First-principles data

crystal; space group; system; experiment; method; average volume per atom [Å^3/atom]
PtSr2I2; P-3m1, #164; -; -; r2SCAN+rVV10; 37.4
HfGaAuO3; P21/c, #14; -; -; r²SCAN; 13.6
Cr2SiO4; P42/mcm, #132; -; Cr2SiO4 (Fddd): volume = 10.89 Å³/atom (diffraction); r2SCAN+U; 11.9
Sn2ZnSb2; I41/amd, #141; -; -; r2SCAN+rVV10; 31.9
BeBa2P2; Ibam, #72; -; -; r²SCAN; 26.9
Sr3PbSe4; Cmcm; -; -; r2SCAN+rVV10; 29.9
monazite-type CaSeO4; -; -; -; r²SCAN; 13.1
Ru2Cu2O5; Pmmn, #59; -; -; r²SCAN; 12.6
BaO; P-4b2, #117; -; -; r²SCAN; 28.1
GaAlZrO5; P-1; no spin; -; r2SCAN+U; 11.2
GaMn3V2; P-3m1, #164; -; -; r²SCAN; 13.6
TaFe2; Fd-3m; -; -; r²SCAN; 13.4
CoPtGa2O6; P-1; -; -; r2SCAN+U; 10.7
MoZr2GaN5; P1, #1; no spin; -; r²SCAN; 12.5
AlTiSc2; Cmcm, #63; -; -; r²SCAN; 20.0
VTaLaBaO6; F-43m, #216; -; -; r²SCAN; 13.1
SrO; P63/mmc, #194; -; SrO (Fm-3m): volume = 17.19 Å³/atom (298 K, diffraction); r²SCAN; 16.9
Au3Ni2Y; F-43m, #216; -; -; r²SCAN; 16.5
Ir2CoFe; I-4m2, #119; -; -; r²SCAN; 12.9
ilmenite-type ZnSiO3; R-3, #148; -; ZnSiO3 (C2/c): volume = 11.05 Å³/atom (diffraction); HSE06; 9.0
Fe2SrSiO5; P4/nmm, #129; -; -; r2SCAN+U; 15.8
AlNi2Ba; C2/m, #12; -; -; r²SCAN; 25.2
Ga2ZrO5; Cmcm; -; -; r²SCAN; 12.1
Ge2ON2; Cmc21; -; volume = 13.68 Å³/atom (diffraction); r²SCAN; 13.8